Computed values

r2SCAN+rVV10 gives Ba2CaIrO6 [Fm-3m] a volume per atom of 14.5 A^3/atom. Measurements on Ba2CaIrO6 (Fm-3m) find a volume of 14.63 Å³/atom (298 K, diffraction).